At the GFN1-xTB (tight binding) level, wurtzite SiGe (P63mc) (remark: without LO-TO splitting) shows a highest zone-center phonon of 333 cm⁻¹. Experiment gives Si0.5Ge0.5 (diamond-type random alloy, Fd-3m) a highest zone-centre phonon of 490 cm⁻¹ (film, 300 K, Raman scattering).

According to r2SCAN, rutile ZnF2 (P42/mnm) (remark: without LO-TO splitting) has a highest zone-center phonon of 522 cm⁻¹. In experiments on it, the highest zone-centre phonon is 522 cm⁻¹ (polarized Raman scattering at room temperature).

According to CHGNet 0.3.0 (machine-learned potential), cubic perovskite calcium stannate (remark: without LO-TO splitting) has a highest zone-center phonon of 687 cm⁻¹.

At the EAM (force field) level, Co₂PdNi (Cmmm, #65) (remark: without LO-TO splitting) shows a highest zone-center phonon of 292 cm⁻¹.

At the PBEsol level, ordered Ga₀.₅Al₀.₅P (P3m1, #156) (using the GaAlAs₂ cell parameters) (remark: without LO-TO splitting) shows a highest zone-center phonon of 387 cm⁻¹.

At the PBE+D3(BJ) level, monoclinic indium monoselenide (C2/m, #12) (remark: without LO-TO splitting) shows a highest zone-center phonon of 213 cm⁻¹. Experimentally, InSe (gamma (layered), R3m) has a highest zone-centre phonon of 227 cm⁻¹ (Raman).

At the SevenNet-l3i5 (machine-learned potential) level, PtCdSi (F-43m) (remark: without LO-TO splitting) shows a highest zone-center phonon of 170 cm⁻¹.

At the MACE-MPA-0 (machine-learned potential) level, zirconium monosilicide (Cmmm, #65) (remark: without LO-TO splitting) shows a highest zone-center phonon of 310 cm⁻¹.

According to PBEsol, WZ aluminum arsenide (remark: without LO-TO splitting) has a highest zone-center phonon of 357 cm⁻¹. In experiments on AlAs (zinc blende, F-43m), the highest zone-centre phonon is 363 cm⁻¹ (Raman).

According to PET-OMat-S (machine-learned potential), In2ScAlN4 (Pm) (remark: without LO-TO splitting) has a highest zone-center phonon of 631 cm⁻¹.

According to PET-OMAD-S (machine-learned potential), ordered Sn₀.₁Si₀.₉ (I4̄m2, #119) (remark: without LO-TO splitting) has a highest zone-center phonon of 489 cm⁻¹.

At the PBE level, aluminum antimonide (remark: without LO-TO splitting) shows a highest zone-center phonon of 304 cm⁻¹. In experiments on it, the highest zone-centre phonon is 319 cm⁻¹ (infrared reststrahlen reflectivity).

At the PBE level, magnesium metavanadate (C2/m, #12) (remark: without LO-TO splitting) shows a highest zone-center phonon of 991 cm⁻¹. In experiments on MgV2O6 (monoclinic brannerite-type, C2/m), the highest zone-centre phonon is 922 cm⁻¹ (powder, 300 K, Raman).

According to PBEsol, fluorite-type tin dioxide (using the ZrO₂ cell parameters) (remark: without LO-TO splitting) has a highest zone-center phonon of 527 cm⁻¹. When unstrained SnO2 (rutile, P42/mnm) is measured, the highest zone-centre phonon is 782 cm⁻¹ (single crystal, B2g).

At the MACE-MPA-0 (machine-learned potential) level, BaSrVSnO6 (P3m1) (remark: without LO-TO splitting) shows a highest zone-center phonon of 633 cm⁻¹.

According to CHGNet 0.3.0 (machine-learned potential), a sheet of Mo2SeS3 (+1.6% biaxial strain in its plane) (remark: without LO-TO splitting) has a highest zone-center phonon of 402 cm⁻¹.

At the PBEsol level, CuAu-I ordered GaInAs2 (P-4m2) (-0.5% biaxial strain in the (001) plane) (remark: without LO-TO splitting) shows a highest zone-center phonon of 240 cm⁻¹.

At the PET-OMat-S (machine-learned potential) level, MnFe3Pd2Pt2 (P4mm) (remark: without LO-TO splitting) shows a highest zone-center phonon of 244 cm⁻¹.

According to PET-OMAD-S (machine-learned potential), ordered Al₀.₂₅Ga₀.₇₅Bi (P4̄3m, #215) (remark: without LO-TO splitting) has a highest zone-center phonon of 270 cm⁻¹.

According to PBE, a sheet of MoTe2 (+1.6% uniaxial strain in its plane, at right angles to a shortest lattice vector) (remark: without LO-TO splitting) has a highest zone-center phonon of 285 cm⁻¹.

According to r2SCAN+D3(BJ), delafossite ScCuO₂ (R3̄m, #166) (under +2.25% shear between [112̄0] and [11̄00]) (remark: without LO-TO splitting) has a highest zone-center phonon of 709 cm⁻¹.

According to PBEsol, CaCd3Zn2S6 (P3m1) (remark: without LO-TO splitting) has a highest zone-center phonon of 362 cm⁻¹.

At the PET-OMAD-S (machine-learned potential) level, MgSiN2 (P3m1) (remark: without LO-TO splitting) shows a highest zone-center phonon of 1029 cm⁻¹. As measured, MgSiN2 (wurtzite-derived orthorhombic, Pna21) has a highest zone-centre phonon of 1026 cm⁻¹ (powder, Raman).

At the EAM (force field) level, FeAg (P4/mmm, #123) (remark: without LO-TO splitting) shows a highest zone-center phonon of 222 cm⁻¹.

At the Stillinger-Weber (force field) level, HgZnTe2 (P-4m2) (remark: without LO-TO splitting) shows a highest zone-center phonon of 260 cm⁻¹.

According to SevenNet-0 (machine-learned potential), AuAlAsBr (R3m) (remark: without LO-TO splitting) has a highest zone-center phonon of 303 cm⁻¹.

According to MACE-MPA-0 (machine-learned potential), TiNbCo₃Al₃ (R3̄m, #166) (remark: without LO-TO splitting) has a highest zone-center phonon of 407 cm⁻¹.

According to MACE-MPA-0+D3(BJ) (machine-learned potential), Hf₄Zr₂SiGeO₁₆ (P4̄m2, #115) (remark: without LO-TO splitting) has a highest zone-center phonon of 930 cm⁻¹.

According to LDA, YScGaN₃ (Imm2, #44) (using the YScInN₃ cell parameters) (remark: without LO-TO splitting) has a highest zone-center phonon of 535 cm⁻¹.

According to PBEsol, rock-salt ScN (Fm-3m) (+1.5% uniaxial strain along [001]) (remark: without LO-TO splitting) has a highest zone-center phonon of 315 cm⁻¹. When ScN (Fm-3m) is measured, the highest zone-centre phonon is 340.7 cm⁻¹ (film, spectroscopic ellipsometry).

According to PBE+D3(BJ), InBPSb (R3m, #160) (under an applied pressure of 6 GPa) (remark: without LO-TO splitting) has a highest zone-center phonon of 729 cm⁻¹.

At the SevenNet-l3i5 (machine-learned potential) level, PbNdZnTaO6 (F-43m) (remark: without LO-TO splitting) shows a highest zone-center phonon of 813 cm⁻¹.